Crystal; Space group; Case; Theory; Remark; Result; measured
litharge (plumbous oxide); -; -; HSE06 hybrid DFT; -; calculated minimum direct band gap 3.186 eV; smallest direct gap 2.84 eV (300 K, optical absorption)
CuHV2O6; R3, #146; -; vdW-DF-C09; -; calculated minimum direct band gap 0.520 eV; -
GeSiN2O; Cc, #9; -1.5% biaxial strain in the (010) plane; DFT (PBEsol); -; calculated bandgap energy 4.0 eV; -
germanium oxide; C2221, #20; -1% biaxial strain in the (001) plane; DFT (PBEsol); -; volume 16 Å³/atom; unstrained GeO2 (P42/mnm): volume 9.26 Å³/atom (diffraction)
Mn2PCl; R3m; -; DFT (PBE); -; formation enthalpy -0.4 eV atom⁻¹; -
CdMn5Te6; C2/m, #12; -; WC; -; "density of states N(E) averaged over approximately EF ± 0.4 eV 0.686 states/eV per atom; spin polarization near EF -8.50 %; maximum atom-resolved spin moment 3.849 Bohr magnetons"; -
InGa2As3; P3m1; -; B3LYP; -; calculated minimum direct band gap 0.808 eV; -
GeSi3O8; C2, #5; +1.6% biaxial strain in the (001) plane, other dimensions held; PBE+D3(BJ); -; hole conductivity effective mass (directional harmonic mean) 2.422 m_0; -
MoSeTe; P63mc; +1% biaxial strain in the (0001) plane; rev-vdW-DF2; -; "strain energy per atom 2.313 meV atom⁻¹; mean in-plane normal stress in the tension-positive convention 1.698 GPa"; -
SnGeTe2; R-3m, #166; +2.25% shear strain between [1-100] and [0001]; B3LYP; -; calculated bandgap energy 0.7 eV; -
Mn3PtO; P-4m2, #115; -0.8% uniaxial strain along [110]; MACE-MPA-0 (machine-learned potential); -; volume 15 Å³/atom; -
CsCl-type PdIn; -; -; DFT (PBE); -; formation enthalpy -0.5 eV atom⁻¹; formation enthalpy -122.8 kJ/mol (powder, 320 K, liquid-tin solution calorimetry)
RbLiSO; P3m1, #156; -; revPBE; -; calculated minimum direct band gap 1.048 eV; -
Fe5Co4Ni; R-3m, #166; -; MACE-MPA-0 (machine-learned potential); -; volume 12 Å³/atom; -
iron monoantimonide; P63/mmc, #194; -; DFT-LDA; -; volume 16 Å³/atom; -
BaHfN2; R3m, #160; +2.4% biaxial strain in the (0001) plane, other dimensions held; DFT (PBEsol); without LO-TO splitting; highest optical phonon frequency at Γ 779 cm^-1; -
PdNiGe2; Pmn21, #31; -; PW91; -; density of states N(E) averaged over approximately EF ± 0.2 eV 0.308 states/eV per atom; -
GeSi3; P-4m2, #115; -1.5% biaxial strain in the (001) plane; DFT (PBEsol); -; "strain energy per atom 4.828 meV atom⁻¹; mean in-plane normal stress in the tension-positive convention -2.514 GPa"; -
SnSi7C8; Cm; -0.5% biaxial strain in the (001) plane; DFT (PBEsol); -; electron band mass 0.29 m_0; -
Ba3Y2O6; I4/mmm, #139; -; DFT (PBEsol); -; "polycrystalline shear modulus in the Voigt-Reuss-Hill approximation 36.16 GPa; Young's modulus (Voigt–Reuss–Hill average) 95.90 GPa; elastic stiffness coefficient c11 132.4 GPa; elastic stiffness coefficient c12 92.44 GPa; elastic stiffness coefficient c13 60.37 GPa"; -
SnSi2O6; C2; -; DFT (PBEsol); -; mean bond length between the Sn site and its 4 nearest neighbours 1.938 Å; -
silicon(IV) oxide; C2/c, #15; -; DFT (PBE); -; volume 14 Å³/atom; volume 17.22 Å³/atom (diffraction)
Mg2SnGeO6; Cm, #8; -0.5% biaxial strain in the (100) plane; WC; -; calculated minimum direct band gap 0.461 eV; -
ScNbPSe2; R3m, #160; -; optB88-vdW; -; density of states N(E) averaged over approximately EF ± 0.2 eV 0.464 states/eV per atom; -
PbFCl-type BaFI; -; +1.6% uniaxial strain along [100]; DFT (PBEsol); -; static dielectric constant κ 10; unstrained BaFI (P4/nmm): static permittivity 8.8
Co2Cu3; R-3m, #166; -3% biaxial strain in the (0001) plane; DFT (PBEsol); -; magnetization M 0.6 μ_B/atom; -
TaSe2; P63/mmc; at 2 GPa; r2SCAN+rVV10; -; volume 22 Å³/atom; TaSe2 (P63/mmc) at ambient pressure: volume 21.58 Å³/atom (diffraction)
yttrium orthotantalate; P-4m2, #115; -; DFT (PBE); -; formation enthalpy -3.1 eV atom⁻¹; YTaO4 (M' monoclinic, P2/c): formation enthalpy -2067 kJ/mol (powder, 298 K, oxide melt solution calorimetry with literature oxide enthalpies)
4H-carborundum; -; +0.5% biaxial strain in the (0001) plane; PET-OMat-S (machine-learned potential); -; volume 11 Å³/atom; unstrained SiC (R3m): volume 10.36 Å³/atom (diffraction)
Ni8PI; P-4, #81; -; PET-OMat-S (machine-learned potential); -; "polycrystalline shear modulus in the Voigt-Reuss-Hill approximation 20.52 GPa; Young's modulus (Voigt–Reuss–Hill average) 58.77 GPa; elastic stiffness coefficient c11 185.3 GPa; elastic stiffness coefficient c12 134.5 GPa; elastic stiffness coefficient c13 125.9 GPa; elastic stiffness coefficient c33 159.8 GPa"; -
YIn2N3; C2/c, #15; -4.5% biaxial strain in the (001) plane, other dimensions held; r2SCAN meta-GGA; doubtful; hole conductivity effective mass (directional harmonic mean) 0.683 m_0; -
SD-Li2PNO2; -; -; DFT (PBEsol); -; electron band mass 0.59 m_0; -